1. Bi1 Na2 O6 Sb1 (R3, no. 146), -0.5% biaxial strain in the (0001) plane: r2SCAN meta-GGA calculated bandgap 2.23 eV
2. O4 Si1 Sn1 (P63, no. 173): PBE+D3(BJ) (remark: doubtful: it includes the strain energy of another functional's geometry) E_form -1.98 eV atom⁻¹
3. Ge2 Nb1 O6 Sc1 (Amm2, no. 38), -3% biaxial strain in the (001) plane: PET-MAD-S 1.6 (machine-learned potential) strain energy per atom 14.79 meV atom⁻¹, average of the two in-plane principal stresses (tension taken as positive) -5.877 GPa
4. C6 Si5 Sn1 (P3m1, no. 156), -1.6% biaxial strain in the (0001) plane: DFT (PBE) lattice parameter a 3.125 Å, c-axis lattice parameter 15.74 Å, mass density 4.131 g/cm³, mean nearest-neighbour distance 1.901 Å, distance from silicon to the closest atom in its first coordination shell 1.850 Å, longest Si–X distance (X = first-shell neighbor) 1.913 Å
5. Ge1 O2 (I-4m2, no. 119), +2% biaxial strain in the (100) plane, other dimensions held: HSE06@PBE calculated bandgap 5.14 eV [observed: unstrained Ge1 O2 (rutile, P42/mnm): band gap 4.68 eV (10 K, optical absorption)]
6. tetragonal spinel LiZnNbO4, -0.5% biaxial strain in the (100) plane: DFT (PBEsol) V/N 10.9 Å³ per atom [observed: unstrained LiZnNbO4 (P4122): volume 11.07 Å³/atom (293 K, diffraction)]
7. C4 Ge3 Pb1 Si6 (R3m, no. 160): DFT (PBE) mass density 5.023 g/cm³, mean nearest-neighbour distance 2.100 Å, lattice parameter a 3.207 Å, c-axis lattice parameter 71.44 Å, Pb-site bond length averaged over the 10 nearest neighbours 3.244 Å
8. As1 Te1 (Fm-3m, no. 225): PBE+D3 V/N 25.9 Å³ per atom
9. Co1 Ge2 O6 Rb2 (C2221, no. 20): r2SCAN meta-GGA max. atomic spin moment ms 2.640 μ_B
10. Hf1 O4 V1 (P21, no. 4): DFT (PBE) V/N 11.4 Å³ per atom
11. Li2 Nb1 O6 Ta1 (C2, no. 5), +1% biaxial strain in the (100) plane, other dimensions held: SevenNet-l3i5 (machine-learned potential) strain energy per atom 1.187 meV atom⁻¹, average of the two in-plane principal stresses (tension taken as positive) 1.470 GPa
12. Co1 Na2 O6 S2 (C2/m, no. 12): PBE+U V/N 12.4 Å³ per atom [observed: Co1 Na2 O6 S2 (P212121): volume 13.35 Å³/atom (100 K, diffraction)]
13. Hf1 O4 Ti1 (P-421m, no. 113), -1.6% biaxial strain in the (110) plane: DFT (PBE) calculated direct band gap 2.521 eV
14. Gd3 La1 O6 (Pm, no. 6): MACE-MPA-0 (machine-learned potential) B0 116 GPa
15. Hf1 Nb1 Ni6 (P-6m2, no. 187): DFT (PBE) E_form -0.40 eV atom⁻¹
16. B5 In1 N6 (P-6m2, no. 187): MACE-MPA-0 (machine-learned potential) (remark: doubtful: it includes the strain energy of another functional's geometry) E_form 0.52 eV atom⁻¹
17. diamond-cubic Ge: CHGNet 0.3.0 (machine-learned potential) V/N 23.9 Å³ per atom [observed: volume 22.64 Å³/atom (298 K, diffraction)]
18. Co3 Ir4 Ru1 (P2, no. 3): DFT (PBEsol) lattice parameter a 4.492 Å, b lattice parameter 5.267 Å, c-axis lattice parameter 4.561 Å, mass density 17.11 g/cm³, mean nearest-neighbour distance 2.594 Å, β angle of the conventional unit cell 109.7 degrees
19. Au3 In1 Sb1 (P2/m, no. 10), +3% uniaxial strain along [001]: DFT (PBEsol) V/N 21.6 Å³ per atom
20. Cr1 Cu1 Fe2 Ti4 (R3m, no. 160): DFT (PBE) mass density 6.441 g/cm³, mean nearest-neighbour distance 2.536 Å, lattice parameter a 4.252 Å, c-axis lattice parameter 20.68 Å, Cu-site bond length averaged over the 14 nearest neighbours 2.786 Å
21. InGa3Se4 (P3m1), -1.5% uniaxial strain along [11-20]: PBE+D3(BJ) V/N 25.4 Å³ per atom
22. TiSn2S6, sheet, +2.25% biaxial strain in its plane: DFT (PBE) mean nearest-neighbour distance 2.536 Å, z_max − z_min of the atomic positions 2.920 Å, distance from titanium to the closest atom in its first coordination shell 2.486 Å, longest Ti–X distance (X = first-shell neighbor) 2.509 Å
23. CeHf3Si4 (Pm), +1% uniaxial strain along [100]: r2SCAN meta-GGA lattice parameter a 5.419 Å, b lattice parameter 3.798 Å, c-axis lattice parameter 7.172 Å, mass density 8.865 g/cm³, mean nearest-neighbour distance 2.616 Å, distance from cerium to the closest atom in its first coordination shell 2.846 Å
24. CdCl2-type NiCl2, -4.5% biaxial strain in the (0001) plane: MACE-MPA-0+D3(BJ) (machine-learned potential) min. optical phonon freq. at Γ (imag. as negative) 155.6 cm-1